DFT results

DFT-r2SCAN predicts that the (10-1) Sc2TiN3 surface [C2/m, No. 12] has a surface energy of 1.39 J/m2.

DFT-HSE06 gives SnGe4Te4Se [R3m] a theoretical band gap of 0.75 eV.

DFT-r2SCAN predicts that Y5Si3 [P6_3/mcm, No. 193] has a volume of 24.8 Å³/atom.

r²SCAN+U+rVV10 gives chromium tribromide [P6_3/mcm, No. 193] a largest atomic moment of 2.85 μB, a magnetisation of 0.00 T and a lead of parallel spins over the best other order of -33 meV per magnetic atom. Measurements on CrBr3 (R-3) find a saturation magnetisation of 0.3393 T (0 K). Measurements on CrBr3 (rhombohedral layered, R-3) find an ordered moment of 2.74 μB (for Cr, 6 K, neutron powder diffraction).

r²SCAN+rVV10 predicts that CdSbP [C2, No. 5] has a density of 5.59 g/cm³, an energy above competing phases of 64 meV/atom and a cohesive energy of 2.61 eV/atom.

HSE06 with spin-orbit coupling predicts that Ca2TeCl2 [R-3m, No. 166] has an inversion energy by HSE06 (negative if inverted) of 3.62 eV, a band gap by HSE06 with spin-orbit coupling of 2.98 eV and a topological band gap by HSE06 of 0.00 eV.

Boltzmann equation in r²SCAN+rVV10, with Al's mass set to 69.7 predicts that ordered AlSb0.5As0.5 [I-42d, No. 122] (temperature: 300, mass of: Al, mass: 69.7) has a share of the lattice thermal conductivity that is tunnelling between modes at 300 K by the Boltzmann equation in r2SCAN, with one element's mass changed of 0.87 %, a share of the heat-carrying phonons' scattering that is by four-phonon collisions at 300 K by the Boltzmann equation in r2SCAN, with one element's mass changed of 8.9 %, a free path beyond which half of the heat is carried at 300 K by the Boltzmann equation in r2SCAN, with one element's mass changed of 263.4 nm, a lattice thermal conductivity along a at 300 K by the Boltzmann equation in r2SCAN, with one element's mass changed of 26.06 W/(m K), a lattice thermal conductivity along b at 300 K by the Boltzmann equation in r2SCAN, with one element's mass changed of 26.06 W/(m K) and a lattice thermal conductivity along c at 300 K by the Boltzmann equation in r2SCAN, with one element's mass changed of 23.85 W/(m K).

DFT-r2SCAN predicts that the (001) surface of tetragonal LaOF [P4/nmm] has a surface energy of 0.87 J/m2.

DFT-HSE06 gives Bi3GaS6 [Cmc2_1, No. 36] a theoretical least direct gap of 2.17 eV.

DFT-r2SCAN gives Sr2CaWO6 [P2_1/c, No. 14] a magnetic moment of 0.00 μB/atom.

DFT-r2SCAN predicts that Hf8C3N2 [R-3m, No. 166] has a shear modulus of 102 GPa and a Young's modulus of 259 GPa.

DFT-r2SCAN gives the (31-1) Sr4V4O11 surface [C2/m, No. 12] a surface energy of 1.05 J/m2.

DFT-HSE06 gives Eu2AsI [R-3m] a theoretical least direct gap of 1.13 eV.

DFT-r2SCAN gives Y6Ir2O [P2_1/c, No. 14] (remark: the magnetic order is undecided) a largest atomic moment of 0.01 μB, a magnetisation of 0.02 T and a size of the spin polarisation at Fermi level of 2 %.

Boltzmann equation in r²SCAN+U predicts that LiCuV2O6 [R3, No. 146] (temperature: 300) has a mean lattice thermal conductivity at 300 K by the Boltzmann equation in r2SCAN+U of 3.46 W/(m K), a lattice thermal conductivity in its worst direction at 300 K by the Boltzmann equation in r2SCAN+U of 2.34 W/(m K), a ratio of the best direction's lattice thermal conductivity to the worst's at 300 K by the Boltzmann equation in r2SCAN+U of 1.72, a mean width of the phonons, as a share of their frequency, at 300 K by the Boltzmann equation in r2SCAN+U of 5.00 % and a share of the lattice thermal conductivity that is tunnelling between modes at 300 K by the Boltzmann equation in r2SCAN+U of 17.00 %.

HSE06+D3 gives brookite TiO2 [Pbca] a volume of 10.4 Å³/atom. When it is measured, the volume is 10.72 Å³/atom (diffraction).

r²SCAN+rVV10 predicts that Pd2Se3 [Pmmn] has a formation energy of -0.31 eV/atom.

r²SCAN+U gives CoSb2O6 [P-31m] a formation energy of -1.55 eV/atom.

Ziman's formula (on r²SCAN's electron-phonon coupling, with PBEsol's spin-orbit correction) predicts that ScHf3N4 [Pm-3m, No. 221] has a rise of the phonon-limited resistivity with temperature at 300 K in r2SCAN, with any correction for spin-orbit coupling of 0.430 % per K.

r²SCAN+U predicts that NiGeO3 [R-3, No. 148] has a shear modulus of 106 GPa and a Young's modulus of 273 GPa.

DFT-r2SCAN predicts that the (112) PbSiO4 surface [I-4, No. 82] has a surface energy of 0.69 J/m2.

DFT-PBEsol predicts that VCo2Ni [R-3m, No. 166] has a formation energy of -0.24 eV/atom.

Boltzmann equation in r²SCAN+rVV10 gives ordered Cd0.75Zn0.25Se [P-43m, No. 215] a share of the lattice thermal conductivity that is tunnelling between modes at 300 K by the Boltzmann equation in r2SCAN of 2.62 %, a ratio of the best direction's lattice thermal conductivity to the worst's at 300 K by the Boltzmann equation in r2SCAN of 1.00, a lattice thermal conductivity in r2SCAN with dispersion forces at 300 K in the worst direction of 4.99 W/(m K), a mean width of the phonons, as a share of their frequency, at 300 K by the Boltzmann equation in r2SCAN of 2.53 % and a mean lattice thermal conductivity at 300 K by the Boltzmann equation in r2SCAN of 4.99 W/(m K).

DFT-PBEsol predicts that the (118) surface of Pd4Cu3Al2 [I4/mmm] has a surface energy of 1.84 J/m2.